When Ag3AsS3 (space group R3c, rhombohedral) is calculated with MACE-MPA-0 (machine-learned potential), the heat of formation is -0.11 eV/atom. Experiment gives Ag3AsS3 (R3c) a formation enthalpy of -111.3 kJ/mol, or -0.1648 eV/atom (powder, 298 K, high-temperature reaction calorimetry).

When the (100) face of Al2Ni3Co2 (space group C2/m, monoclinic) (3.7 Å film) is calculated with HSE06, the density of states N(E) averaged over approximately E_F ± 0.2 eV is 0.236 states/eV per atom and the spin polarization around the Fermi energy is 28.04 %.

When the (100) face of PtCo (space group P4/nmm, tetragonal) (10.7 Å film) is calculated with HSE12s, the work function Φ is 4.61 eV.

When okayamalite (Ca2B2SiO7) is calculated with r2SCAN+D4, the calculated energy gap is 6.68 eV.

We ran GGA-PBEsol on a (100) film of Sc2Se (about 7 Å thick) and found that its density of states N(E) averaged over approximately E_F ± 0.2 eV is 1.109 states/eV per atom.

When the (100) face of Ge11C (space group C2, monoclinic) (12.2 Å film) is calculated with MS0 (remark: doubtful: it includes the strain energy of another functional's geometry), the specific surface energy is 0.70 J/m2.

When Ni-site Ga in NiNb3S6 (space group P6_322, hexagonal) (1 in 4) is calculated with r²SCAN, the a-axis lattice constant is 5.813 Å, the c is 12.01 Å, the doped-site bond distance d_avg, averaged over the 6 nearest neighbours is 2.460 Å and the ΔV/V (per-atom volumes) is 0.754 %.

When Nb4AgCu3O12 (space group P1, triclinic) is calculated with HSE06, the calculated energy gap is 1.85 eV.